monoclinic CuAgB2S2Se2 (#5), +1.6% biaxial strain in the (010) plane
functional: r²SCAN
remark: without LO-TO splitting
highest zone-center phonon: 641 cm-1

tetragonal Sc3Ru2Ir (#123)
functional: GGA-PBEsol
remark: without LO-TO splitting
highest zone-center phonon: 307 cm-1

orthorhombic CdV2O6 (#38)
functional: GGA-PBEsol
remark: without LO-TO splitting
highest zone-center phonon: 1054 cm-1

tetragonal Sc4BiSb3Se4 (#107)
functional: r²SCAN
remark: without LO-TO splitting
highest zone-center phonon: 237 cm-1

BaSrCa2O2Se2 (P3m1), on the lattice of BaSrCa2O2S2
functional: r²SCAN
remark: without LO-TO splitting
highest zone-center phonon: 581 cm-1

rhombohedral MgCd2ZnO4 (#160), +5.4% shear strain between [0001] and [11-20]
functional: GGA-PBEsol
remark: without LO-TO splitting
highest zone-center phonon: 587 cm-1

SrPb2Bi (P4/mmm), -0.8% biaxial strain in the (110) plane
functional: HSE
remark: without LO-TO splitting
highest zone-center phonon: 129 cm-1

rhombohedral InGa3AlP5 (#160)
functional: r²SCAN
remark: without LO-TO splitting
highest zone-center phonon: 453 cm-1

lonsdaleite Si, +3% shear strain between [1-100] and [0001]
functional: SCC-DFTB (tight binding)
remark: without LO-TO splitting
highest zone-center phonon: 509 cm-1
expt.: unstrained Si (4-layer polytype, P63/mmc): highest zone-centre phonon 516 cm⁻¹ (powder, Raman at room temperature)

tetragonal Mo3Cu2Al (#123)
functional: GGA-PBEsol
remark: without LO-TO splitting
highest zone-center phonon: 354 cm-1

rhombohedral Sc6TeSe12 (#148)
functional: SevenNet-0 (machine-learned potential)
remark: without LO-TO splitting
highest zone-center phonon: 199 cm-1

tetragonal SrGeN2 (#122)
functional: GGA-PBEsol
remark: without LO-TO splitting
highest zone-center phonon: 759 cm-1

tetragonal MgCdS2 (#123), on the lattice of MgCdSe2
functional: r²SCAN
remark: without LO-TO splitting
highest zone-center phonon: 222 cm-1

cubic ZrRhBi (#216), +1% biaxial strain in the (001) plane
functional: r²SCAN
remark: without LO-TO splitting
highest zone-center phonon: 190 cm-1

monoclinic Ba3Sr3P3ICl2 (#8), -2.4% biaxial strain in the (001) plane
functional: GGA-PBEsol
remark: without LO-TO splitting
highest zone-center phonon: 257 cm-1

Al3NP2 (Imm2)
functional: SevenNet-0+D3(BJ) (machine-learned potential)
remark: without LO-TO splitting
highest zone-center phonon: 490 cm-1

wurtzite InP (#186), +3% shear strain between [11-20] and [0001]
functional: Vashishta (force field)
remark: without LO-TO splitting
highest zone-center phonon: 354 cm-1
expt.: InP (F-43m): highest zone-centre phonon 304 cm⁻¹ (at room temperature, by Raman scattering, on a single crystal)

orthorhombic CdHg3STe3 (#38), +0.8% biaxial strain in the (001) plane
functional: GAM
remark: without LO-TO splitting
highest zone-center phonon: 176 cm-1

infinite-layer CaCuO2
functional: PET-MAD-S 1.6 (machine-learned potential)
remark: without LO-TO splitting
highest zone-center phonon: 594 cm-1
expt.: CaCuO2 (infinite-layer, P4/mmm): highest zone-centre phonon 573 cm⁻¹ (film, 300 K, infrared reflectivity)

MoTiSiC3 (P3m1)
functional: GGA-PBEsol
remark: without LO-TO splitting
highest zone-center phonon: 768 cm-1

tetragonal MnPt5 (#123)
functional: MACE-MPA-0 (machine-learned potential)
remark: not the ground state; without LO-TO splitting
highest zone-center phonon: 235 cm-1

trigonal Cu4SSeTe2 (#156), +3% biaxial strain in the (10-10) plane
functional: r²SCAN
remark: without LO-TO splitting
highest zone-center phonon: 265 cm-1

tetragonal Ti3Pt3Ge2C (#119)
functional: PET-OMAD-S (machine-learned potential)
remark: without LO-TO splitting
highest zone-center phonon: 327 cm-1

rhombohedral InGa5P6 (#146)
functional: GGA-PBEsol
remark: without LO-TO splitting
highest zone-center phonon: 379 cm-1

rhombohedral MgAgCl3 (#148)
functional: GGA-PBEsol
remark: without LO-TO splitting
highest zone-center phonon: 292 cm-1

tetragonal Sc2ZrTiCu8 (#139), on the lattice of Sc2ZrTiAg8
functional: r²SCAN
remark: without LO-TO splitting
highest zone-center phonon: 183 cm-1

LaCuS2 (P3m1)
functional: r²SCAN
remark: without LO-TO splitting
highest zone-center phonon: 321 cm-1

orthorhombic Ag3InCu2Sn2 (#38)
functional: GGA-PBEsol
remark: without LO-TO splitting
highest zone-center phonon: 170 cm-1

Bi2Te3-type In2Te3, -1.2% uniaxial strain along [0001]
functional: r²SCAN+D3(BJ)
remark: without LO-TO splitting
highest zone-center phonon: 154 cm-1

orthorhombic CdZn4SeTe4 (#44)
functional: LDA
remark: without LO-TO splitting
highest zone-center phonon: 225 cm-1

tetragonal PbHg3S4 (#121)
functional: GGA-PBEsol
remark: without LO-TO splitting
highest zone-center phonon: 271 cm-1

tetragonal Ta3NbRe2 (#123)
functional: HISS
remark: without LO-TO splitting
highest zone-center phonon: 253 cm-1